DFT results

Sr2TiMnO6 (P4/mmm); LDA (remark: not the ground state); largest local magnetic moment (spin contribution): 2.500 μ_B
GdYBr6, sheet, +1% biaxial strain in its plane; HSE06; largest local magnetic moment (spin contribution): 6.864 μ_B
Li$_{2}$MnF$_{6}$ (#164); r2SCAN; largest local magnetic moment (spin contribution): 2.850 μ_B
Na2YMnF7 (Imma); r2SCAN; largest local magnetic moment (spin contribution): 4.600 μ_B
Cs$_{2}$Mn$_{6}$O$_{7}$ (#136); PBE+U; largest local magnetic moment (spin contribution): 4.570 μ_B
PrBiTe2Cl2 (P4mm); HSE06; largest local magnetic moment (spin contribution): 1.909 μ_B
NdGa3 (Pm-3m), -1.6% biaxial strain in the (001) plane; PBEsol (remark: doubtful: differences from other cells or methods may come from unequal k-meshes, smearings or other settings); largest local magnetic moment (spin contribution): 3.156 μ_B
layered Li2MnO3 (C2/m), +1.6% uniaxial strain along [010]; LDA; largest local magnetic moment (spin contribution): 2.523 μ_B; strain-induced change in total energy: 1.470 meV/atom; uniaxial normal stress (compression negative): 4.177 GPa; vs measured: unstrained Li2MnO3 (monoclinic layered honeycomb, C2/m): ordered moment = 2.29 μB (single crystal, for Mn, 10 K, single-crystal neutron diffraction)